Calculated properties

SnSi2O6 [C222] was studied in PET-OMAD-S (machine-learned potential), where its average volume per atom equals 16.2 Å³ per atom.
Within PET-OMat-S (machine-learned potential), Si7C [Amm2] (-1.2% biaxial strain in the (001) plane) is found to have an average volume per atom of 17.4 Å³ per atom.
ordered Ge0.875Si0.125 [Amm2] was studied in GFN1-xTB (tight binding), where its average volume per atom equals 24.0 Å³ per atom.
Within MACE-MPA-0 (machine-learned potential), RbO [P-62m] is found to have an average volume per atom of 22.6 Å³ per atom.
Within LDA, Ti3W2VN6 [Amm2] is found to have an average volume per atom of 9.2 Å³ per atom.
Within r2SCAN+rVV10, 2H-AlP is found to have an average volume per atom of 20.4 Å³ per atom.
IrCu [P-6m2] (+2.25% biaxial strain parallel to (0001)) was studied in PBE, where its average volume per atom equals 13.9 Å³ per atom.
hexagonal MgB2 was studied in BLYP, where its average volume per atom equals 9.7 Å³ per atom. When it is measured, the volume is 9.68 Å³/atom (diffraction).
SnSi5C6 [P3m1] was studied in SevenNet-0 (machine-learned potential), where its average volume per atom equals 11.5 Å³ per atom.
WMoS4 [R3m] (+0.75% uniaxial strain along [1-100]) was studied in PBE+D3(BJ), where its average volume per atom equals 17.3 Å³ per atom.
Within r2SCAN, V2O2Se [I41md] (at 4.5 GPa) is found to have an average volume per atom of 14.4 Å³ per atom.
Cd5ZnS6 [R3] (-3% biaxial strain parallel to (0001)) was studied in MACE-MPA-0 (machine-learned potential), where its average volume per atom equals 24.2 Å³ per atom.
MnCr2O4 [F-43m] was studied in SevenNet-0 (machine-learned potential), where its average volume per atom equals 11.3 Å³ per atom. Measurements on MnCr2O4 (Fd-3m) find a volume of 10.72 Å³/atom (diffraction).
GaAlS3 [Pmn21] was studied in PBEsol, where its average volume per atom equals 22.3 Å³ per atom.
ordered Ge0.9Si0.1 [R3m] was studied in PBE, where its average volume per atom equals 23.4 Å³ per atom.
Within PBEsol, NaHF2 [R-3m] is found to have an average volume per atom of 12.1 Å³ per atom. As measured, it has a volume of 11.98 Å³/atom (diffraction).
Within SevenNet-0 (machine-learned potential), rutile-type ZrO2 is found to have an average volume per atom of 13.4 Å³ per atom. Measurements on ZrO2 (P21/c) find a volume of 11.74 Å³/atom (diffraction).
Ti4CdSnC2 [P-6m2] (-1.2% biaxial strain in the (0001) plane) was studied in PET-OMAD-S (machine-learned potential), where its average volume per atom equals 14.3 Å³ per atom.
HfSi3O8 [C2] was studied in PBE, where its average volume per atom equals 18.3 Å³ per atom.
Within PBEsol, Nb4CN3 [Pm-3m] is found to have an average volume per atom of 10.6 Å³ per atom.
Within PW91, CsCl-type ScPt is found to have an average volume per atom of 18.1 Å³ per atom. When ScPt (Pm-3m) is measured, the volume is 17.48 Å³/atom (diffraction).
alpha-SeBr (+0.8% biaxial strain parallel to (010)) was studied in rev-vdW-DF2, where its average volume per atom equals 28.9 Å³ per atom. Experiment gives unstrained SeBr (Aea2) a volume of 31.48 Å³/atom (diffraction).
Within PBE, orthorhombic BaI2 [Pnma] is found to have an average volume per atom of 44.0 Å³ per atom. In the lab, it shows a volume of 42.18 Å³/atom (diffraction).
Li4HfCO6 [C2] (at 16 GPa) was studied in r2SCAN, where its average volume per atom equals 8.9 Å³ per atom.